Calculated properties

With HSE, we obtain for B20 MnGe (+1% equibiaxial strain in (111)) a calculated VBM–CBM gap of 0.0 eV. Experimentally, unstrained MnGe (P213) has a band gap of 0 eV (a metal, no gap).